Fe$_3$Ni$_5$ (Cmmm) by PET-OMat-S (machine-learned potential) -> volume per atom 11.1 Å^3/atom
Cs$_3$K$_3$H$_4$F$_2$ (C2) by HSE06 -> volume per atom 26.4 Å^3/atom
Ca2AlGaO5 (P1) by PBEsol -> volume per atom 11.7 Å^3/atom
V3C (Pnma) by r2SCAN+rVV10 -> volume per atom 10.8 Å^3/atom
W$_3$ZrS$_6$Te$_2$ (Imm2) by r2SCAN+D3(BJ) -> volume per atom 20.9 Å^3/atom
ScAsO$_3$ (R3m) by PBEsol -> volume per atom 14.4 Å^3/atom
MgZn3Mo4O16 (C2) by HSE06 -> volume per atom 11.0 Å^3/atom
K4Ag2Au2SeS3 (Imm2) by HSE06 -> volume per atom 26.2 Å^3/atom
LaNiCu$_2$ (R3m) by r2SCAN -> volume per atom 17.9 Å^3/atom
Cu4AlGa3O8 (C2/m) by SevenNet-l3i5 (machine-learned potential) -> volume per atom 11.1 Å^3/atom
WSnS$_3$Se (Imm2) by r2SCAN+SOC -> volume per atom 23.4 Å^3/atom
Hf3ZrIr4Sb4 (P-42m) by vdW-DF3-opt2 -> volume per atom 21.5 Å^3/atom
body-centered cubic Na by mBEEF -> volume per atom 38.6 Å^3/atom; vs measured: volume 37.98 Å³/atom (78 K, diffraction)
CaMg$_2$Tl$_4$Al$_2$ (C2/m) by WC -> volume per atom 24.0 Å^3/atom
NaTeAsO$_5$ (P-1) by HSE06 -> volume per atom 15.0 Å^3/atom
double perovskite Ca2FeOsO6 (P21/c) by PBEsol (remark: doubtful) -> volume per atom 11.1 Å^3/atom
Nb$_2$Rh$_2$AsP (P2$_1$/m) by r2SCAN -> volume per atom 14.8 Å^3/atom
SrCa$_2$Nb$_3$O$_9$ (P-3m1) by PBEsol -> volume per atom 12.7 Å^3/atom
Nb8Pd (Fmmm) by PET-OMAD-S (machine-learned potential) -> volume per atom 17.2 Å^3/atom
Ru3RhAl8 (Immm) by PBEsol (remark: doubtful: it relaxed to a cell whose proportions differ from the given one's by over 8%) -> volume per atom 13.7 Å^3/atom
Mn$_3$Fe (P6$_3$/mmc) by MEAM (force field) -> volume per atom 12.2 Å^3/atom
Zr3Ir2PdAl3 (P-62m) by PBEsol -> volume per atom 17.1 Å^3/atom
Hf$_2$CrIr (P4/mmm) by HSE06 -> volume per atom 17.2 Å^3/atom
BaPb3Mg2F12 (Amm2) by SevenNet-0 (machine-learned potential) -> volume per atom 14.7 Å^3/atom
Cu$_2$ZnSiS$_4$ (Fmm2) by HSE06 -> volume per atom 18.3 Å^3/atom; vs measured: Cu2ZnSiS4 (Pmn21): volume 18.26 Å³/atom (296 K, diffraction)
VBiO$_3$ (Pnma) by PBEsol -> volume per atom 11.7 Å^3/atom
Ga$_6$N$_2$P$_3$As (Cm) by PBEsol -> volume per atom 17.2 Å^3/atom
Cu$_2$MnGeTe$_4$ (Fmm2) by SevenNet-0 (machine-learned potential) -> volume per atom 28.4 Å^3/atom
TlHgInBr$_5$Cl (P1) by LDA (remark: doubtful: it relaxed to a cell whose proportions differ from the given one's by over 8%) -> volume per atom 30.3 Å^3/atom
Ba$_3$SrS$_2$H$_4$ (Cm) by r2SCAN -> volume per atom 24.7 Å^3/atom
Na$_2$TiF$_6$ (P-31m) by PET-MAD-S 1.6 (machine-learned potential) -> volume per atom 12.7 Å^3/atom; vs measured: Na2TiF6 (P-3m1): volume 13.93 Å³/atom (diffraction)
Hf3TaS2Te6 (P2/m) by LDA -> volume per atom 25.8 Å^3/atom